Crystal  Space group  Method  Cell volume per atom [Å³/atom]  observed
CaZrAs₂O₈  No. 12  HSE06  14.5  -
Ag₃SbO₄  No. 218  MACE-MPA-0 (machine-learned potential)  16.0  -
Sc2Al3Si2  C2/m  SevenNet-0 (machine-learned potential)  17.3  -
Hf2Ti2N  Cmmm  PET-OMAD-S (machine-learned potential)  16.1  -
LaAgSe₂O₈  No. 164  r2SCAN  16.5  -
Rb3Lu2ScPo6  C2/m  r2SCAN  38.3  -
ordered Cd₀.₄Zn₀.₆Te₀.₁S₀.₃Se₀.₆  No. 6  PBEsol  24.2  -
ordered Zn₀.₅Cd₀.₅Sn₃Te₄  No. 139  r2SCAN  30.7  -
La4N2O3  C2/m  r2SCAN+rVV10  19.1  -
GaNbO4  P2/c  r2SCAN+D3(BJ)-ATM  10.5  GaNbO4 (C2): volume 12.59 Å³/atom (diffraction)
CaCdC₄N₄S₄  No. 5  r2SCAN  19.5  -
B₄AsP₃  No. 215  HSE06  12.0  -
ordered LaAl₀.₂₅In₀.₇₅Se₂  No. 8  r2SCAN  26.4  -
HfZrO  Cmmm  MS-B86bl  15.7  -
RbO₄I  No. 88  PBEsol  19.2  volume 19.04 Å³/atom (diffraction)
ordered OsSi₀.₇₅Ge₀.₂₅  No. 146  HSE06  13.7  -
CaMgLa₄Se₂S₄  No. 6  PET-OMat-S (machine-learned potential)  25.0  -
ordered LaAl₀.₅In₀.₅O  No. 99  MACE-MPA-0 (machine-learned potential)  22.9  -
CoNbGe₂  No. 129  PET-OMat-S (machine-learned potential)  15.1  -
ordered Cs₀.₂₅K₀.₇₅Au  No. 229  r2SCAN  32.9  -
Ni₂Cu  No. 15  r2SCAN  10.8  -
CoPt3Ni3  Imm2  r2SCAN  12.9  -
Ti₃Nb₃GeSi₂  No. 189  PBEsol  15.7  -
Ag2Zn2Sn  P4/mbm  PET-OMAD-S (machine-learned potential)  17.5  -